BaAlGe (space group P213, no. 198) was studied in r2SCAN, where its density of states at the Fermi level equals 0.17 per eV per atom.
Within r2SCAN+rVV10, In4As3S (space group I-42m) is found to have a (ρλ)_max (worst transport axis) of 35.1 ×10⁻¹⁶ Ω m².
YIrGa4 (space group Pmma, no. 51) was studied in r2SCAN, where its Y 4d contribution to N(EF) in states per eV per Y atom equals 0.57, its Ir 5d contribution to N(EF) in states per eV per Ir atom equals 0.23, its Ga 4s contribution to N(EF) in states per eV per Ga atom equals 0.059 and its Ga 4p contribution to N(EF) in states per eV per Ga atom equals 0.15.
Within r2SCAN, Sr2CaRh2 (space group Immm, no. 71) is found to have a V/N of 26.7 Å^3/atom.
Within r2SCAN+rVV10, La6Ge2SbTe3 (space group C2/m) is found to have a density of states at the Fermi level with spin-orbit coupling of 0.23 per eV per atom.
Within r2SCAN, Ag2Se2O7 (space group P-1, no. 2) is found to have a shear modulus of 11.2 GPa, a Young's modulus (Y) of 30.4 GPa, a Poisson's ratio of 0.36, a density of 5.13 g/cc, a bulk modulus B of 32.0 GPa and a universal elastic anisotropy index of 1.9.
The 189Os Mössbauer spectrum of OsP3O9 (space group P-1, no. 2) was studied in r2SCAN, where its ⟨δ⟩ relative to a ¹⁸⁹Ir Mössbauer source equals 2.59 mm/s.
Within r2SCAN+rVV10 shifted to the HSE06 gap, SrLaAuS3 (space group P21/m, no. 11) is found to have a refractive index (589 nm, nearly ⊥ ab plane) of 2.73, a real part of the refractive index for E ∥ b at 589 nm of 2.74 and a n (λ = 589 nm, E at 4° to a) of 3.06.
Within r2SCAN, BaBi2Mo4O16 (space group C2/c) is found to have a C44 of 26.6 GPa, a C55 of 25.5 GPa, a C66 of 28.8 GPa, a C15 of -6.1 GPa, a C25 of 2.1 GPa and a C35 of 5.9 GPa.
Mg3Ir4Ga4 (space group Immm, no. 71) was studied in r2SCAN, where its (ρλ)_max (worst transport axis) equals 21.4 ×10⁻¹⁶ Ω m².
Within r2SCAN, Bi2MgO6 (space group P42/mnm, no. 136) is found to have an in-plane (ab) hole effective mass of 1.6 m0 and a mh* along c of 2.1 m0.
Y4SbTe3 (space group Cmmm) was studied in r2SCAN+rVV10, where its reflectance dip wavelength equals 660 nm and its reflectance at the dip equals 14 %.
YbRuRhGe2 (space group I-4m2, no. 119) was studied in r2SCAN, where its minimum Rh–Ge interatomic distance equals 2.42 Å, its minimum Ru–Ge interatomic distance equals 2.42 Å and its minimum Yb–Ge interatomic distance equals 3.23 Å.
Ca2RuPt3Ge4 (space group P-4m2, no. 115) was studied in r2SCAN, where its Ru 4d PDOS per atom integrated over occupied states equals 7.6, its normalized first moment of the occupied Ru 4d projected density of states about EF equals -2.23 eV, its Pt 5d PDOS per atom integrated over occupied states equals 9.0, its normalized first moment of the occupied Pt 5d projected density of states about EF equals -4.06 eV, its Ge 4s PDOS per atom integrated over occupied states equals 1.5 and its normalized first moment of the occupied Ge 4s projected density of states about EF equals -9.21 eV.
Within r2SCAN, LaCu4Ge2 (space group Cmmm, no. 65) is found to have an ε′(633 nm) of -2.2 and an imaginary part of the dielectric constant at a wavelength of 633 nm of 14.
Within r2SCAN+rVV10, TlPb2YCl8 (space group P2/m, no. 10) is found to have a mean net atomic charge of Tl from Bader analysis of 0.76 e, a mean net atomic charge of Pb from Bader analysis of 1.37 e, a mean net atomic charge of Y from Bader analysis of 2.19 e and a mean net atomic charge of Cl from Bader analysis of -0.71 e.
Within r2SCAN, Ta2Pd8Al (space group Immm, no. 71) is found to have a Bader volume averaged over Ta sites of 13.1 Å³, a Bader volume averaged over Pd sites of 17.3 Å³ and a Bader volume averaged over Al sites of 5.6 Å³.
TiAl3-type VPt3 was studied in r2SCAN, where its formation energy equals -0.52 eV/atom. In experiments on it, the formation enthalpy is -110 kJ/mol (direct synthesis calorimetry at 1473 K).
K2PdBr4F2 (space group C2/m) was studied in r2SCAN+rVV10, where its V/N equals 25.2 Å^3/atom.
Mg3PtAu2 (space group P4/mmm, no. 123) was studied in r2SCAN, where its C11 equals 115 GPa, its C12 equals 100 GPa, its C13 equals 94.0 GPa, its C33 equals 121 GPa, its C44 equals 64.5 GPa and its C66 equals 61.3 GPa.
Within HSE06, Y3MnInS7 (space group P63, no. 173) is found to have a calculated Eg^dir of 3.02 eV.
Within r2SCAN, Mg3Au4Ga4 (space group Immm) is found to have a Bader volume averaged over Mg sites of 6.6 Å³, a Bader volume averaged over Au sites of 29.2 Å³ and a Bader volume averaged over Ga sites of 16.1 Å³.
Within r2SCAN+U, Ni2VBO6 (space group Pnma, no. 62) is found to have a largest local spin moment inside an integration sphere of 1.66 Bohr magnetons, a splitting between spin-up and spin-down bands averaged over the top 1 eV of filled states of 0.015 eV, a mean spin splitting ⟨ΔEs⟩ of the empty bands (lowest 1 eV) of 0.005 eV and an energy change from the most favourable altermagnetic order to the most favourable competing order of 0.5 meV per magnetic atom.
Within r2SCAN, PtCu2Au (space group P4/mmm) is found to have a minimum Pt–Cu interatomic distance of 2.62 Å and a minimum Cu–Au interatomic distance of 2.70 Å.